First-principles data

Task: estimate the HSE06 result for Ge6Se2Te3S (C2) (on the lattice of Sn6Se2Te3S).
Answer: calculated band gap 0.91 eV

Q: What does HSE06 give for C3CrTiW (P3m1, no. 156)?
A: The bulk modulus is 289 GPa.

Task: estimate the EAM (force field) result for Mo4W5 (I4/mmm, no. 139) (biaxial ε_∥ = -3%, (100) plane).
Answer: volume 15.3 Å³ per atom

Task: estimate the r²SCAN result for γ′-Co3Ti (remark: doubtful).
Answer: lowest optical phonon at the zone centre (negative if imaginary) 184.2 cm⁻¹

Task: estimate the r²SCAN result for ScTaP2 (R-3m).
Answer: density of states within about 0.2 eV of the Fermi level 0.348 states/eV per atom, mean Fermi velocity 5.493 10⁵ m/s, Drude plasma energy (mean over directions) 4.372 eV, Drude plasma energy (in the basal plane) 4.705 eV, Drude plasma energy (along c) 3.617 eV and resistivity times mean free path, ρλ (mean over directions) 15.90 10⁻¹⁶ Ω m²

Task: estimate the PBEsol result for chalcopyrite AgGaS2 (I-42d) (+2.4% uniaxial strain along [110], other dimensions held) (remark: without LO-TO splitting).
Answer: highest zone-center phonon 341 cm⁻¹
As measured, unstrained AgGaS2 (I-42d) has a highest zone-centre phonon of 368.3 cm⁻¹ (E(TO) mode).

Task: estimate the HSE06 result for Al2CaLaSi2 (P-3m1, no. 164).
Answer: volume 22.6 Å³ per atom

Task: estimate the vdW-DF3-opt1 result for Au3CdMg2Zn2 (Immm, no. 71).
Answer: density of states within about 0.2 eV of the Fermi level 0.274 states/eV per atom

Q: What does SevenNet-0 (machine-learned potential) give for AuPY (P-6m2, no. 187)?
A: The elastic constant C11 is 154.2 GPa, the elastic constant C12 is 163.2 GPa, the elastic constant C13 is 84.60 GPa, the elastic constant C33 is 140.8 GPa and the elastic constant C44 is 19.06 GPa.

Task: estimate the r²SCAN result for Al2Pt4YZr (P-6m2, no. 187).
Answer: density of states within about 0.2 eV of the Fermi level 0.539 states/eV per atom

Task: estimate the r²SCAN+rVV10 result for CuTi2Zn (Cmmm, no. 65).
Answer: density of states within about 0.4 eV of the Fermi level 0.725 states/eV per atom, spin polarisation near the Fermi level -4.85 % and largest spin moment on one atom 0.662 μB

Task: estimate the PBEsol result for TiCu2Al (P4/mmm).
Answer: phonon-limited resistivity at 300 K 26.7 μΩ cm

Q: What does MACE-MPA-0 (machine-learned potential) give for CaHf2O6Sr (Imm2, no. 44)?
A: The bulk modulus is 160 GPa.

Task: estimate the HSE06 result for B2LuO6Sc (R-3, no. 148) (remark: doubtful: it includes the strain energy of another functional's geometry).
Answer: energy of mixing from LuBO3 and ScBO3 in the R-3c structure -2.237 meV/atom

Q: What does r²SCAN give for Al2Co3Ge2 (Immm, no. 71)?
A: The longest distance from Al to its first shell of neighbours is 2.989 Å.

Task: estimate the r²SCAN result for CaH6LuNa (P-6, no. 174) (at 5 gigapascals) (remark: without LO-TO splitting).
Answer: highest zone-center phonon 1343 cm⁻¹

Q: What does rVV10 give for Hf2Se3Te (Cm) (at 8 GPa) (remark: without LO-TO splitting)?
A: The highest zone-center phonon is 222 cm⁻¹.

Task: estimate the PET-OMat-S (machine-learned potential) result for Mg6NZn2 (Fm-3m, no. 225).
Answer: lowest optical phonon at the zone centre (negative if imaginary) 71.66 cm⁻¹

Q: What does MS0 give for PS3Tl3 (R3m, no. 160)?
A: The electron effective mass is 0.42 electron masses.

Q: What does PET-OMAD-S (machine-learned potential) give for Cd3S2Te (Imm2, no. 44)?
A: The mean lattice thermal conductivity at 300 K is 5.570 W/(m K) and the mean lattice thermal conductivity at 300 K with a single isotope of each element is 5.685 W/(m K).

Task: estimate the PBEsol+D3(BJ) result for HInSe2 (R3m, no. 160) (remark: doubtful).
Answer: hole mass (harmonic mean over directions) 0.713 m_e, elastic constant C11 71.86 GPa, elastic constant C12 34.18 GPa, elastic constant C13 39.41 GPa and elastic constant C33 173.4 GPa

Task: estimate the PBEsol result for HgMg2Se3TeZn (Pmm2, no. 25) (remark: doubtful).
Answer: static dielectric constant 11.6

Q: What does r²SCAN give for Au3InPd2 (P-6m2, no. 187)?
A: The density of states within about 0.2 eV of the Fermi level is 0.361 states/eV per atom.

Task: estimate the r²SCAN result for Fr2H6Pd (Fm-3m, no. 225) (at 3 gigapascals).
Answer: lowest optical phonon at the zone centre (negative if imaginary) 55.89 cm⁻¹, mean electronic relative permittivity 3.063, long-wavelength refractive index (mean over directions) 1.750 and birefringence (extraordinary less ordinary index) 0.000

Task: estimate the PBEsol result for NaRhS2 (R-3m, no. 166).
Answer: hole mass (harmonic mean over directions) 1.343 m_e, shear modulus (Hill average) 36.21 GPa, Young's modulus (Hill average) 93.10 GPa, elastic constant C11 164.6 GPa and elastic constant C12 56.08 GPa

Q: What does SevenNet-0 (machine-learned potential) give for Br2Cs4FH (P2/m, no. 10)?
A: The formation energy is -1.63 eV per atom.

Task: estimate the r²SCAN result for Al2BaGeIn (Imm2, no. 44).
Answer: volume 25.0 Å³ per atom

Q: What does PBEsol give for GaGeKSe4 (I-4, no. 82)?
A: The calculated band gap is 2.05 eV.
In experiments on GaGeKSe4 (monoclinic), the band gap is 2.32 eV.

Task: estimate the r²SCAN result for BaPd2Sn2 (C2/m, no. 12) (uniaxial strain ε = +2.4% along [100]).
Answer: density of states within about 0.2 eV of the Fermi level 0.511 states/eV per atom, energy relative to the unstrained cell 1.949 meV/atom and uniaxial stress, positive in tension 1.094 GPa

Task: estimate the DD-r²SCANH result for LaO6Ra2Sb (R-3, no. 148).
Answer: calculated smallest direct gap 6.815 eV

Q: What does PET-OMat-S (machine-learned potential) give for rhombohedral BiFeO3 (biaxial ε_∥ = +1%, (10-10) plane) (remark: without LO-TO splitting)?
A: The highest zone-center phonon is 615 cm⁻¹.
As measured, unstrained BiFeO3 (R3c) has a highest zone-centre phonon of 598.84 cm⁻¹ (E mode, highest Raman-active mode).

Task: estimate the PBEsol result for Ac2Br2SSe (P-4m2, no. 115) (biaxial ε_∥ = +0.5%, (001) plane).
Answer: calculated band gap 2.79 eV